Computed values

| Formula | Space group | System | Functional | Result | measured |
|---|---|---|---|---|---|
| Ca2IrO4 | I4/mmm | on the lattice of Sr2IrO4 | r2SCAN | density of states within about 0.2 eV of the Fermi level 0.545 states/eV per atom | - |
| Ti4MoSi3 | Cmmm | under 4 GPa | r2SCAN | density of states within about 0.2 eV of the Fermi level 0.806 states/eV per atom | - |
| NiSn8 | P-62m | - | HSE06 | density of states within about 0.2 eV of the Fermi level 0.369 states/eV per atom | - |
| perovskite-type LaRh3B | - | - | WC | density of states within about 0.2 eV of the Fermi level 0.734 states/eV per atom; shear modulus (Hill average) 71.49 GPa; Young's modulus (Hill average) 189.9 GPa; elastic constant C11 319.3 GPa; elastic constant C12 116.3 GPa; elastic constant C44 56.36 GPa | - |
| Pt3In | I4/mmm | +1.6% uniaxial strain along [110] | LDA | density of states within about 0.2 eV of the Fermi level 0.849 states/eV per atom; mean Fermi velocity 3.355 10⁵ m/s; energy relative to the unstrained cell 1.724 meV/atom; uniaxial stress, positive in tension 1.953 GPa | - |
| Ta4Ni | Fmmm | - | r2SCAN | density of states within about 0.2 eV of the Fermi level 1.061 states/eV per atom | - |
| V6Zn2N | P4/mmm | - | rSCAN | density of states within about 0.2 eV of the Fermi level 0.812 states/eV per atom | - |
| Co4NiPt4Cu | Cm | under 3 GPa | r2SCAN | density of states within about 0.2 eV of the Fermi level 0.809 states/eV per atom; spin polarisation near the Fermi level -60.37 %; largest spin moment on one atom 2.138 μB | - |
| ZrRuFeAl | F-43m | - | LDA | density of states within about 0.2 eV of the Fermi level 1.002 states/eV per atom; mean Fermi velocity 2.680 10⁵ m/s; spin polarisation near the Fermi level -36.59 %; largest spin moment on one atom 0.422 μB | - |
| IrGe | Pnma | applied [100]–[001] shear of +5.4% | SCAN | density of states within about 0.2 eV of the Fermi level 0.505 states/eV per atom | - |
| ordered Sn0.25Ge0.75 | P-4m2 | - | LDA | density of states within about 0.2 eV of the Fermi level 0.054 states/eV per atom | - |
| Mn3Pt | Pm-3m | spins parallel | LDA | density of states within about 0.2 eV of the Fermi level 1.528 states/eV per atom; mean Fermi velocity 2.921 10⁵ m/s; spin polarisation near the Fermi level 8.96 %; largest spin moment on one atom 0.269 μB | Mn3Pt (Pm-3m): ordered moment 3 μB (for Mn, give or take 0.3, at 77 K, by neutron diffraction, on a powder) |